DFT results

In the lab, unstrained BaGe4O9 (P321) shows a refractive index of 1.783 (at 589 nm, along c, polarizing microscope). Calculations on BaGe4O9 (P321) (-0.8% biaxial strain in the (11-20) plane) with DFT (r2SCAN) yield a lowest optical phonon at the zone centre (negative if imaginary) of 52.15 cm⁻¹, a mean electronic relative permittivity of 3.246 and a long-wavelength refractive index (mean over directions) of 1.802.